With DFT (PBEsol), we obtain for neutral $\mathrm{V_{As}}$ in boron subarsenide (AsB$_6$) (supercell size: 56 atoms) a mean outward shift of the defect site's first shell of neighbours of 0.008 Å and a largest shift of a host atom of 0.165 Å.
Calculations on the (110) surface of TiNbRu2 (P4/mmm) (8.6 Å film) with DFT-LDA (remark: doubtful: it includes the strain energy of another functional's geometry) yield a surface energy of 2.7 J/m2.
Calculations on SrTiO3 (P4mm) with DFT (PBE) yield a volume of 12 Å³/atom. In experiments on SrTiO3 (Pm-3m), the volume is 11.85 Å³/atom (diffraction).
Calculations on the orthorhombic ordered Si$_{0.5}$Ge$_{0.5}$(010) surface (Amm2) (5.9 Å slab, dangling bonds saturated with H) with r2SCAN meta-GGA (remark: doubtful: it includes the strain energy of another functional's geometry) yield a surface energy relative to the bulk and H2 molecules of 0.221 J/m².
With AM05, we obtain for tetragonal HfO$_6$RuSr$_2$ (I4/m) a largest spin moment on one atom of 1.017 μB.
Calculations on neutral $\mathrm{V_{Ag}}$ (site 2 of 2) in 4H hexagonal Ag (supercell size: 36 atoms) with SCC-DFTB (tight binding) yield a density of states within about 0.4 eV of the Fermi level of 0.347 states/eV per atom.
With DFT-LDA, we obtain for a sheet of ZrS2 (P-3m1) (2 layers) a cleavage energy of 0.2 J/m2.
With DFT (PBE), we obtain for the (11-20) surface of Ca2NCl (P-3m1) (5.4 Å film) an ionization energy of 2.7 eV.
Calculations on $\mathrm{S_{F}}$ in PdF2-type F$_2$Mg (on 1 of 16 sublattice sites) with DFT (PBEsol) yield a lattice constant a of 5.053 Å, a mean distance from the doped site to its 3 nearest neighbours of 2.330 Å and a change in volume per atom of 6.816 %.
Calculations on rhombohedral ordered Ga$_{0.8}$Al$_{0.2}$Sb (R3m) with DFT (PBE) (remark: without LO-TO splitting) yield a top optical phonon of 310 cm-1.
Calculations on HfZrNbN3 (P3m1) with r2SCAN meta-GGA yield a lattice constant a of 3.194 Å, a lattice constant c of 7.781 Å, a density of 9.773 g/cm³, a mean distance to the nearest neighbour of 2.232 Å and a shortest distance between two atoms of 2.217 Å.
Calculations on WMoSTe2Se (Pmn21) with PBE+D3(BJ) yield a density of 8.341 g/cm³, a mean distance to the nearest neighbour of 2.548 Å, a lattice constant a of 3.353 Å, a lattice constant b of 13.33 Å, a lattice constant c of 5.755 Å and a mean distance from Se to its 3 nearest neighbours of 2.525 Å.